Pb2Nb2O3(SeO3)4 in C2/c by revTPSS => calculated direct gap Eg^dir 2.77 eV
hauerite (manganese disulphide) in Pa-3, No. 205 by r2SCAN0 => calculated direct gap Eg^dir 3.62 eV
Ba3Sr2Ti5O15 in C2/m, on the r2SCAN structure by B3LYP => calculated direct gap Eg^dir 3.70 eV; vs lab value: Ba0.6Sr0.4TiO3 (alloy, Pm-3m): smallest direct gap = 3.55 eV (film, optical transmission)
gamma-trisilicon tetranitride, r2SCAN-optimized structure by r2SCANh => calculated direct gap Eg^dir 4.80 eV; vs lab value: band gap = 5.05 eV (γ, spinel)
SrCu2O2 in I41/amd, No. 141 by PBE0 => calculated direct gap Eg^dir 3.91 eV; vs lab value: band gap = 3.3 eV (298 K)
rock-salt europium sulphide by B3LYP => calculated direct gap Eg^dir 1.49 eV
Sr2(VO)3(SeO3)5 in Pnma, on the r2SCAN+U structure by r2SCANh => calculated direct gap Eg^dir 3.24 eV
wolframite-type ferrous tungstate, r2SCAN+U relaxed structure by PBEsol-1/2 => calculated direct gap Eg^dir 0.17 eV